DFT results

KNi9Ge4 (I4/mcm) was studied in RPBE, where its RPBE ΔE_ads(*H) equals -0.76 eV.

Within r²SCAN+rVV10, a (001) slab of Na2MgCl4 (Imma) is found to have a surface formation energy of 0.30 J/m2.

The (11-1) surface of K3VO3(O2) (Cm) was studied in DFT-r2SCAN (remark: perhaps lowered by a distortion), where its surface formation energy equals 0.41 J/m2.

A (110) slab of BiCuI4 (P4_122) was studied in DFT-r2SCAN, where its ionization energy equals 5.81 eV.

Within DFT-r2SCAN, Ir3GeSi2 (Pnma) is found to have a bulk modulus of 221 GPa.

Sc5As4Se (Immm) was studied in r²SCAN+rVV10, where its density equals 4.94 g/cm3, its formation energy ΔE_cp relative to the most competing phases equals 3 meV atom⁻¹, its cohesive energy equals 5.30 eV atom⁻¹ and its DOS(E_F) equals 0.20 per eV per atom.

topaz (Al2SiO4F2) was studied in DFT-HSE06, where its volume equals 9.6 Å³/atom. Experimentally, Al2SiO4F2 (Pnma) has a volume of 9.55 Å³/atom (293 K, diffraction).

Within DFT-r2SCAN, CsHf4O7N (C2/c) is found to have an average surface energy γ_avg of the Wulff particle of 0.49 J/m2, a percentage area of the main crystallographic form in the equilibrium habit of 64 %, a flatness of the minimum-surface-energy crystal shape of 3.55, a degree of elongation of the equilibrium particle shape of 1.79, an equilibrium morphology sphericity of 0.63 and a formation energy at a particle size of 5 nm of -3.153 eV atom⁻¹.

Ag2CdGeTe3Se (Cm) was studied in DFT-HSE06, where its calculated minimum direct band gap equals 0.61 eV and its calculated SOC-corrected band gap equals 0.44 eV.

Within DFT-r2SCAN, a (100) slab of barium metaniobate (BaNb2O6) (Pbam) is found to have a surface formation energy of 0.77 J/m2.

Within DFT-HSE06, Mn2SnO6 (P-31m) is found to have a calculated minimum direct band gap of 3.20 eV.

RbNa2CaPd6B2 (P6/mmm) was studied in DFT-r2SCAN, where its formation energy from the elements equals -0.36 eV atom⁻¹.

PaNTe (P4/nmm) was studied in DFT-r2SCAN, where its density equals 9.02 g/cm3, its formation energy ΔE_cp relative to the most competing phases equals -176 meV atom⁻¹ and its cohesive energy equals 6.22 eV atom⁻¹.

Ca7Cd4Sb4Te5 (R-3m) was studied in G0W0 with spin-orbit coupling, where its calculated band gap E_g equals 1.36 eV.

Within DFT-r2SCAN, SrZrTiO5 (C2/c) is found to have a bulk modulus of 97 GPa.

Within DFT-r2SCAN, Sc2Hf3Ir3Cu2Sn2Sb3 (P3m1) is found to have a density of 10.56 g/cm3, a formation energy ΔE_cp relative to the most competing phases of 41 meV atom⁻¹, a cohesive energy of 5.53 eV atom⁻¹ and a DOS(E_F) of 0.12 per eV per atom.

Within r²SCAN+rVV10, InAlP2 (P-4m2) is found to have a total magnetic moment per atom of 0.00 μ_B/atom.

Within PBEsol with ACBN0's U's, orthorhombic perovskite KHgF3 is found to have a site-averaged ACBN0 Hubbard correction U for the p manifold of the anion with the highest electronegativity of 6.3 eV.

A (013) slab of BaNi2P4 (Cccm) (treated as non-magnetic) was studied in DFT-PBEsol, where its vacuum work function equals 3.93 eV.

Se2S7 (P3_1) was studied in r²SCAN+rVV10, where its density equals 2.48 g/cm3, its formation energy ΔE_cp relative to the most competing phases equals 42 meV atom⁻¹ and its cohesive energy equals 2.95 eV atom⁻¹.

Fe4CoAs3Se (Cm) was studied in DFT-r2SCAN, where its bulk modulus equals 77 GPa.

Within DFT-r2SCAN, InGaO3 (Pnma) is found to have a total magnetic moment per atom of 0.00 μ_B/atom.

Within the study of doping limits (r²SCAN, against HSE06's band edges), 2H-cuprous aluminate (P6_3/mmc) is found to have a p-type pinning energy relative to the VBM of -1.49 eV and an n-type Fermi-level limit below E_C of 1.28 eV.

Within DFT-r2SCAN, Ti3Sn (Fm-3m) is found to have a density of 6.07 g/cm3, a formation energy ΔE_cp relative to the most competing phases of 88 meV atom⁻¹, a cohesive energy of 4.58 eV atom⁻¹ and a DOS(E_F) of 0.43 per eV per atom. Measurements on Ti3Sn (P63/mmc) find a density of 6 g/cm³.

Na2InGaTe4 (I-4) was studied in HSE06+D3, where its calculated minimum direct band gap equals 2.29 eV, its calculated SOC-corrected band gap equals 2.10 eV, its density equals 4.67 g/cm3 and its formation energy ΔE_cp relative to the most competing phases equals 64 meV atom⁻¹.

Within DFT-r2SCAN, Co6B2As (Immm) is found to have a maximum local magnetic moment of 1.37 Bohr magnetons, a μ_0M of 0.99 T, an absolute spin polarisation at the Fermi level of 28 % and an energy advantage of parallel spin alignment over the best alternative arrangement of 27 meV per magnetic atom.

Within DFT-r2SCAN, a (001) slab of Mn3Fe7B10 (Pccn) (slab: large) is found to have a hydrogen adsorption energy calculated with the r²SCAN functional of -0.05 eV.

Within DFT-r2SCAN, NiRu3Pt3 (Pnma) is found to have a total magnetic moment per atom of 0.00 μ_B/atom.

Within r²SCAN+U, Sr7LaCu4(CO4)(AsO4)7 (Pm) is found to have a volume of 14.9 Å³/atom.

The (100) surface of Cd3GeAs2S2 (P-4m2) was studied in DFT-r2SCAN, where its surface formation energy equals 0.48 J/m2.

TaSi38BC40 (Pmm2) was studied in r²SCAN+rVV10, where its density equals 3.50 g/cm3 and its cohesive energy equals 6.60 eV atom⁻¹.

Ti7Al13 (P4/mmm) was studied in DFT-r2SCAN, where its bulk modulus equals 113 GPa.